GaAl2N3 [C2/m], (100) surface, 6.2 Å film by r2SCAN meta-GGA -> computed direct band gap 2.137 eV [experiment: GaAl2N3 (alloy, P63mc): band gap = 4.87 eV (film, optical transmittance and reflectance)]
Ba2AuN2(010) slab [No. 15], 4.3 Å thick film by r2SCAN meta-GGA (remark: doubtful: the gap is so narrow that the bands may be crossed or inverted) -> computed direct band gap 0.077 eV